formula & symmetry & case & functional & atomic volume [Å^3/atom] & experiment \\
\hline
zinc-blende ZnS & F$\bar{4}$3m & ε_[111] = +2%, uniaxial & PBEsol & 19.4 & unstrained ZnS (F-43m): volume = 19.09 Å³/atom (diffraction) \\
In3Ga2AlSb6 & Cm & -0.75% biaxial strain in the (001) plane & MACE-MPA-0+D3(BJ) (machine-learned potential) & 31.3 & - \\